| Compound | Symmetry | lab value | Method | Volume [Å³ per atom] |
|---|---|---|---|---|
| ilmenite-type ZnSiO3 | R-3, No. 148 | ZnSiO3 (C2/c): volume 11.05 Å³/atom (diffraction) | DFT-r2SCAN | 9 |